| Compound | Space group | Method | Result | lab value |
|---|---|---|---|---|
| Fe<sub>3</sub>Se<sub>4</sub> (triiron tetraselenide) | C2/m | LAK | mean density of states in a window of roughly ±0.2 eV centred on E<sub>F</sub> 0.440 states/eV per atom; electron spin polarization in an energy window around E<sub>F</sub> -6.98 %; maximum local spin moment 2.437 μB | ordered moment 2.27 μB (monoclinic Cr3S4 type, powder, for Fe, 4.2 K, neutron diffraction) |
| CoCuSn<sub>4</sub> | I422 | MVS | mean density of states in a window of roughly ±0.2 eV centred on E<sub>F</sub> 0.438 states/eV per atom | - |
| MoS<sub>3</sub>Se<sub>3</sub>TiZr | R3 | rev-vdW-DF2 | mean density of states in a window of roughly ±0.2 eV centred on E<sub>F</sub> 0.620 states/eV per atom; electron spin polarization in an energy window around E<sub>F</sub> 6.13 %; maximum local spin moment 0.541 μB | - |
| CoGa<sub>5</sub>Lu | P4/mmm | rSCAN | mean density of states in a window of roughly ±0.2 eV centred on E<sub>F</sub> 0.253 states/eV per atom | - |